ScTiN2 (P4/mmm), at 15 GPa | PET-OMat-S (machine-learned potential) (remark: without LO-TO splitting) | highest phonon wavenumber at q = 0 (without LO–TO splitting): 642 1/cm
low cristobalite (SiO2), uniaxially strained by +2% along [001] | Tersoff (force field) (remark: without LO-TO splitting) | highest phonon wavenumber at q = 0 (without LO–TO splitting): 1232 1/cm; vs experimental value: unstrained SiO2 (P41212): highest zone-centre phonon 1196 cm⁻¹ (powder, infrared spectroscopy)
Al2O3 (aluminum oxide) (R3m, rhombohedral), uniaxial ε_[0001] = +2.4%, ε⊥ = 0 | PBE (remark: without LO-TO splitting) | highest phonon wavenumber at q = 0 (without LO–TO splitting): 823 1/cm; vs experimental value: unstrained Al2O3 (corundum, R-3c): highest zone-centre phonon 751 cm⁻¹ (ceramic, Raman backscattering)
WNb3Si4 (tungsten niobium silicide) (Pm, monoclinic) | PET-MAD-S 1.6 (machine-learned potential) (remark: doubtful: it relaxed to a cell whose proportions differ from the given one's by over 8%; without LO-TO splitting) | highest phonon wavenumber at q = 0 (without LO–TO splitting): 460 1/cm